First-principles data

## ordered Ba₀.₅Ca₀.₅S (space group R3̄m)
r²SCAN+D4 results
calculated bandgap energy: 2.49 eV

## Al₂MgSe₄ (space group I4̄2m), under biaxial strain of +3% in the (001) plane
TM results
atomic volume: 25.2 Å³ per atom

## perovskite KZnF3 (space group Pm-3m), -1.5% biaxial strain in the (001) plane
DFT (PBEsol) results
lowest optical-branch frequency at the BZ center (negative for an imaginary mode): 123.8 cm^-1

## O₃PbRb₂ (space group Cmc2₁)
DFT (PBEsol) results
atomic volume: 20.2 Å³ per atom
expt.: volume = 20.34 Å³/atom (diffraction)

## Ca₃KSr₂ (space group P4/mmm)
PET-MAD-S 1.6 (machine-learned potential) results
lowest optical-branch frequency at the BZ center (negative for an imaginary mode): 38.86 cm^-1

## C₂CsCu (space group P4/mmm)
DFT-LDA results
atomic volume: 25.7 Å³ per atom

## NSnY₂ (space group R3̄m)
DFT-LDA results
ΔHf: -1.44 eV per atom

## CMo₂N₂Nb (space group Amm2)
HSE06 hybrid DFT results
density of states within about 0.2 eV of the Fermi energy: 0.295 states/eV per atom

## cubic MgO₂
HSE06 hybrid DFT results
lattice parameter a: 4.834 Å
ρ: 3.312 g/cm^3
average distance from each atom to its closest neighbor: 1.667 Å
shortest Mg–X distance (X in the first shell): 2.083 Å
d_max from Mg to its first coordination shell: 2.083 Å
expt.: density = 3.3 g/cm³; MgO2 (Pa-3): a = 4.839 Å (nanostructure, powder XRD matched to a JCPDF card)

## Sc₂Se₂Te (space group Immm), +1.5% (100) biaxial strain, out-of-plane dimension fixed
GW (G0W0 from r²SCAN) results
calculated Eg^dir: 2.541 eV

## CoLi₃O₄ (space group Cmmm)
DFT-LDA results
remark: not the ground state
highest spin moment of any atom: 1.040 μB

## ordered Cs₀.₅K₀.₅AgTe (space group P3̄m1)
MS-PBEl results
harmonic mean of the directional hole effective masses: 0.142 m_0

## ordered ZnSe₀.₅Te₀.₅ (space group P4̄m2), +1.5% [001] uniaxial strain, lateral dimensions fixed
r²SCAN+D3(BJ) results
energy relative to the unstrained structure: 1.481 meV atom⁻¹
uniaxial stress (tension positive): 1.164 GPa

## ordered AlP₀.₂As₀.₄Sb₀.₄ (space group Imm2)
r2SCAN meta-GGA results
lowest optical-branch frequency at the BZ center (negative for an imaginary mode): 63.64 cm^-1
isotropic average of the lattice thermal conductivity tensor at room temperature: 36.60 W/mK
direction-averaged lattice contribution to the thermal conductivity at room temperature with every element isotopically pure: 37.33 W/mK

## AgMgO₆S₂ (space group C2/m)
DFT (PBEsol) results
ΔHf: -1.40 eV per atom

## C₂N₂NbTi₃ (space group P4mm), using the Ti₃VC₂N₂ cell parameters
HISS results
density of states within about 0.2 eV of the Fermi energy: 0.266 states/eV per atom

## ZnCd2 (space group Fm-3m), on the lattice of ZnSn2
DFT (PBEsol) results
remark: doubtful: two programs disagree under PBEsol
electrical resistivity at 300 K: 13.4 μΩ-cm

## CeCoGe₃ (space group I4mm), +1% [100] uniaxial strain, lateral dimensions fixed
PET-OMat-S (machine-learned potential) results
lowest optical-branch frequency at the BZ center (negative for an imaginary mode): 93.31 cm^-1

## PbSiP2 (space group I-42d), on the lattice of CdSiP2
HISS results
calculated bandgap energy: 0.00 eV

## Al₃NP₂ (space group Imm2)
WC results
remark: doubtful: the gap is so narrow that the bands may be inverted
harmonic mean of the directional hole effective masses: 0.498 m_0

## AsGa₂InSb₂ (space group P3m1), under biaxial strain of -1.5% in the (101̄0) plane
PBEsol+D3 results
density of states within about 0.2 eV of the Fermi energy: 0.062 states/eV per atom

## GaNaO₂ (space group I4̄2d), under biaxial strain of -3% in the (100) plane
r2SCAN meta-GGA results
lattice constant c: 7.438 Å
ρ: 4.198 g/cm^3
average distance from each atom to its closest neighbor: 1.950 Å
shortest Ga–X distance (X in the first shell): 1.835 Å
d_max from Ga to its first coordination shell: 1.846 Å
perpendicular strain ε⊥ along the (100) normal: 2.164 %
expt.: unstrained GaNaO2 (β-NaFeO2 type, Pna21): density = 3.91 g/cm³

## BaCu₂LaZn₂ (space group P3̄m1)
BLYP results
atomic volume: 25.4 Å³ per atom

## InOPS₃ (space group P1)
B3PW91 results
calculated Eg^dir: 4.174 eV